Calculated properties

GGA-PBE predicts that AlCNi3 [Pm-3m] has an average DOS within approximately ±0.2 eV of the Fermi level of 0.410 states/eV per atom. PET-OMat-S (machine-learned potential) predicts that CuS2 [Pa-3] (-1% uniaxial strain along [111]) has an atomic volume of 16.3 Å³/atom. Measurements on unstrained CuS2 (Pa-3) find a volume of 16.17 Å³/atom (diffraction). SCAN predicts that In2O3 [Pbcn] ((001)-plane biaxial strain: +1.5%, cell clamped out of plane) has an average electron effective mass of 0.15 m_0. In experiments on unstrained In2O3 (cubic, Ia-3), the electron mass is 0.3 m_e. HSE06 hybrid DFT gives TiZrO4 [R-3m] a theoretical lowest direct band-gap energy E_dir of 3.454 eV. Experimentally, TiZrO4 (alloy, Pbcn) has a band gap of 3.65 eV (diffuse reflectance at room temperature).